Computed values

## Mn5Si3-type Zr5Si3 (space group P63/mcm)
r²SCAN results
formation energy: -0.87 eV per atom
observed: formation enthalpy = -613 kJ/mol

## monoclinic yttrium tungsten ruthenium boride Y2WRuB4 (space group No. 11)
r²SCAN results
degree of current spin polarization (negative when minority-spin dominated): 0.0 %
min. plasma freq. over all directions: 1.34 eV
plasma frequency maximized over polarization directions: 2.16 eV
ρλ product: 39.8 10⁻¹⁶ Ω m²
resistivity times electron mean free path along the axis where the product is smallest: 28.9 10⁻¹⁶ Ω m²
worst-axis ρλ product: 68.3 10⁻¹⁶ Ω m²

## tetragonal rubidium bismuth oxide Rb2Bi2O5 (space group No. 123)
r²SCAN results
formation energy: -1.29 eV per atom

## monoclinic TiPN3 (space group No. 12)
r²SCAN results
formation energy: -0.98 eV per atom

## trigonal RbTaO2(OH)2 (space group No. 157)
r²SCAN results
formation energy: -2.17 eV per atom

## tetragonal K2AcClF4 (space group No. 123)
PBEsol, Reuss's bound at 300 K results
PBEsol Reuss bulk modulus KR at room temperature: 26 GPa

## CsCd2 (space group P4/nmm)
r²SCAN results
net magnetic moment μ: 0.00 μ_B/atom

## monoclinic Zn2Sb3I (space group No. 15)
HSE results
net magnetic moment μ: 0.00 μ_B/atom

## ZnIBr2Cl (space group C2/c)
r2SCAN+rVV10 results
frequency of the softest optical mode at the Brillouin-zone center: 19 cm-1
highest phonon frequency at Γ with the non-analytical term correction: 307 cm-1

## CdPb3 (space group Pm-3m)
r²SCAN results
formation energy: 0.05 eV per atom

## tetragonal lanthanum nickel phosphide LaNi2P2 (space group No. 139)
GGA-PBEsol results
bulk resistivity at room temperature: 23.7 micro-ohm cm
observed: resistivity = 152 μΩ cm (polycrystal, 300 K, four-probe ac)

## hexagonal lithium hydride LiH (space group No. 194)
r2SCAN+D4 results
formation energy: -0.47 eV per atom
observed: LiH (rock-salt, Fm-3m): formation enthalpy = -21.61 kcal/mol (298 K)

## tetragonal W4Ir intermetallic (space group No. 87)
r²SCAN results
volumetric mass density: 19.67 g/cm³
atomisation energy per atom: 7.67 eV per atom
density of states at the Fermi energy: 1.006 per eV per atom

## rhombohedral Y4O5Cl2 (space group No. 166)
r2SCAN+D4 results
volumetric mass density: 4.62 g/cm³
energy relative to the most stable decomposition products: 30 meV per atom

## cubic beryllium aluminum selenide BeAl2Se4 (space group No. 227)
r2SCAN+rVV10 results
frequency of the softest optical mode at the Brillouin-zone center: 101 cm-1
highest phonon frequency at Γ with the non-analytical term correction: 489 cm-1

## cubic CaMgAl4 intermetallic (space group No. 216)
r²SCAN results
a* − b*: 0.00

## orthorhombic ThGeTe (space group No. 44)
r2SCAN+rVV10 results
net magnetic moment μ: 0.00 μ_B/atom

## KCd4SbP2 (space group R-3m)
r2SCAN+rVV10 results
formation energy: -0.27 eV per atom

## trigonal potassium lead chloride K2PbCl6 (space group No. 147)
r2SCAN+rVV10 results
calculated min. direct gap: 1.71 eV

## monoclinic bismuth rhenium oxide Bi4Re2O13 (space group No. 4)
r2SCAN, of the electrons alone, at long wavelengths results
index of refraction (n): 2.100
n_max − n_min: 0.067

## rhombohedral sodium indium chloride Na3InCl4 (space group No. 160), spin polarization neglected
r²SCAN results
volumetric mass density: 2.66 g/cm³

## rhombohedral Zr4C3O (space group No. 166)
r²SCAN results
V/N: 12.9 Å³/atom

## cubic Mg3Pd intermetallic (space group No. 225)
r2SCAN, from the optical spectrum results
plasma frequency of the conduction electrons: 7.53 eV

## monoclinic Ge7SiAs8Se8 (space group No. 15)
r2SCAN+rVV10 results
volumetric mass density: 4.78 g/cm³
energy relative to the most stable decomposition products: 6 meV per atom
atomisation energy per atom: 3.52 eV per atom